Calculated properties

r2SCAN+SOC run on TeV3 in Pm-3m finished: volume = 15.0 A^3/atom
DFT-PBEsol run on In2Al5As4Bi3 in R3m finished: elastic modulus C44 = 19.28 GPa, ν_VRH = 0.309, polycrystalline longitudinal sound velocity = 3.878 km/s, transverse elastic wave velocity in the polycrystal = 2.038 km/s, θD^el = 223.5 K
vdW-DF2 run on Se2Sn in I-42d, uniaxial [110] strain of -4.5%, laterally clamped (remark: doubtful: it relaxed to a cell whose proportions differ from the given one's by over 8%) finished: calculated VBM–CBM gap = 0.54 eV [experimental value: unstrained Se2Sn (P-3m1): band gap 1.0 eV]
CAM-B3LYP run on CsKSb2SSe3 in P1, -2.25% biaxial strain in the (001) plane finished: calculated VBM–CBM gap = 4.82 eV
DFT-PBEsol run on InMg2Rh3 in Cmmm finished: lowest optical phonon frequency at Γ (imaginary shown as negative) = 79.41 cm^-1
HSEsol run on AlInTe2 in Cm finished: average DOS within approximately ±0.4 eV of the Fermi level = 0.186 states/eV per atom
MACE-MPA-0 (machine-learned potential) run on Br6MgRbSc in P312 finished: bulk modulus = 11 GPa
LAK run on BaO3Sr3 in R3m finished: volume = 28.4 A^3/atom
DFT-r2SCAN run on GaGeTaZn in I-4m2 finished: formation enthalpy = -0.06 eV/atom
DFT-PBEsol run on Cd3MgS2Te2 in R3m finished: bulk modulus = 47 GPa
PET-OMAD-S (machine-learned potential) run on As3In6NP2 in P3m1, +2% isotropic strain within the (0001) plane finished: volume = 25.7 A^3/atom
TM run on ZrPtS3Se in Cm (remark: doubtful: it includes the strain energy of another functional's geometry) finished: formation enthalpy = -0.92 eV/atom
DFT-PBEsol run on Ag4AsCuGa in P4/mmm finished: volume = 16.9 A^3/atom
WC run on FeRuSc2 in P4/mmm (remark: doubtful) finished: average Fermi velocity = 2.941 10⁵ m/s
DFT-HSE06 run on CdMg2SeTe3Zn in Amm2 finished: transverse elastic wave velocity in the polycrystal = 1.881 km/s, θD^el = 199.5 K
HISS+SOC run on CdSn2Se2Te in P3m1, +3% biaxial strain in the (0001) plane, other dimensions held finished: calculated VBM–CBM gap = 0.58 eV
PET-MAD-S 1.6 (machine-learned potential) run on As2BGa3N2 in Cm finished: polycrystalline shear modulus in the Voigt-Reuss-Hill approximation = 66.84 GPa, Hill-averaged Young's modulus = 168.1 GPa, ν_VRH = 0.258, polycrystalline longitudinal sound velocity = 6.017 km/s, transverse elastic wave velocity in the polycrystal = 3.437 km/s, θD^el = 465.3 K
RS-DDH run on BrCl3KRbTl2 in Pm finished: calculated VBM–CBM gap = 5.65 eV
DFT-r2SCAN run on Ba2Bi2O2Se3 in C2/m finished: formation enthalpy = -1.71 eV/atom
Tersoff (force field) run on zinc-blende GeSi, +2.4% [001]/[110] shear strain (remark: without LO-TO splitting) finished: highest phonon wavenumber at q = 0 (without LO–TO splitting) = 452 cm^-1 [experimental value: Si0.5Ge0.5 (diamond-type random alloy, Fd-3m): highest zone-centre phonon 490 cm⁻¹ (film, 300 K, Raman scattering)]
DFT-r2SCAN run on LaO4Ta in Cmc2_1, +3% biaxial strain in (100), no Poisson relaxation (remark: without LO-TO splitting) finished: highest phonon wavenumber at q = 0 (without LO–TO splitting) = 810 cm^-1 [experimental value: unstrained LaO4Ta (P21/c): highest zone-centre phonon 832 cm⁻¹ (polycrystal, 97.5% dense, infrared reflectivity fit)]
DFT-r2SCAN run on CuHfPtZn in F-43m (remark: without LO-TO splitting) finished: highest phonon wavenumber at q = 0 (without LO–TO splitting) = 166 cm^-1
DFT-PBEsol run on Ti5Ta in Cmmm (remark: without LO-TO splitting) finished: highest phonon wavenumber at q = 0 (without LO–TO splitting) = 229 cm^-1
BLYP run on CuHfPdSn in F-43m (remark: without LO-TO splitting) finished: highest phonon wavenumber at q = 0 (without LO–TO splitting) = 123 cm^-1
AM05 run on C5Si2TiV2 in P3m1 finished: average DOS within approximately ±0.2 eV of the Fermi level = 0.493 states/eV per atom
DFT-r2SCAN run on ZrCo2Sb2 in I4/mmm finished: density ρ = 8.386 g/cc, mean nearest-neighbour distance = 2.578 Å, unit-cell parameter a = 4.048 Å, lattice constant c = 10.94 Å, average distance from the Sb site to its 5 nearest neighbors = 2.500 Å
r2SCAN+D3(BJ) run on C2Ta2Zr in Immm finished: calculated VBM–CBM gap = 0.00 eV
DFT-r2SCAN run on S2Se3Sr6Te in C2/m (remark: without LO-TO splitting) finished: highest phonon wavenumber at q = 0 (without LO–TO splitting) = 206 cm^-1
vdW-DF3-opt2 run on C3GeSi4 in I-42m, uniaxial strain ε = -0.5% along [110] finished: volume = 12.6 A^3/atom
DFT-r2SCAN run on AgGa3As2Te2 in P-4m2 finished: lowest optical phonon frequency at Γ (imaginary shown as negative) = 25.74 cm^-1
PET-OMat-S (machine-learned potential) run on PdIn2 in I4/mcm (remark: without LO-TO splitting) finished: highest phonon wavenumber at q = 0 (without LO–TO splitting) = 175 cm^-1
r2SCAN+D3(BJ) run on Ga2SeS in R3m, +1% uniaxial strain along [1-100], other dimensions held (remark: without LO-TO splitting) finished: highest phonon wavenumber at q = 0 (without LO–TO splitting) = 346 cm^-1 [experimental value: unstrained GaSe0.5S0.5 (alloy, layered hexagonal, P63/mmc): highest zone-centre phonon 340 cm⁻¹ (Raman spectroscopy)]